crystal, symmetry, system, theory, remark, result, experiment
boron nitride, Fmm2, -, WC, -, calculated min. direct gap 4.401 eV, "BN (hexagonal (layered), P63/mmc): smallest direct gap 6.42 eV (film, 300 K, photocurrent excitation spectroscopy)"
ordered In0.6Ga0.2Al0.2P0.4As0.6, Cm, -, PET-OMAD-S (machine-learned potential), -, atomic volume 24.8 Å³ per atom, -
MgPbSSe, R3m, "(11-20) surface, 8.1 Å film", HSE06@PBE, -, calculated min. direct gap 2.708 eV, -
ordered Sc0.5Al0.5N, P4/mmm, "(1 1 0) face, slab thickness = 10.7 Å", r²SCAN, doubtful: it includes the strain energy of another functional's geometry, surface formation energy 1.08 J/m^2, -
WPt3, I4/mmm, "(100) surface, 7.8 Å film", PET-OMAD-S (machine-learned potential), -, surface formation energy 2.52 J/m^2, -
Hg3Zn3Se3TeS2, P31m, -, PET-OMAD-S (machine-learned potential), -, Hill-averaged shear modulus G_H 19.38 GPa; Hill-averaged Young's modulus 52.08 GPa; maximum zone-centre vibrational frequency of the computational cell 270.8 cm⁻¹; excess enthalpy over a mechanical mixture of P3m1 HgZnSeTe and P3m1 HgZnSeS -5.830 meV per atom; Poisson's ratio (Hill) 0.343; v_L (polycrystal) 3.464 km s⁻¹, -
PdNiSi2, Pmn21, "neutral Si antisite on the Pd site (Si_Pd), vs. pure elements, 32 atoms/cell", PET-OMat-S (machine-learned potential), -, defect formation energy 2.44 eV, -
trigonal Te, P3121, "(0001) surface, 9.9 Å film", LDA, -, work function Φ 4.60 eV, Te (P3121): work function 4.95 eV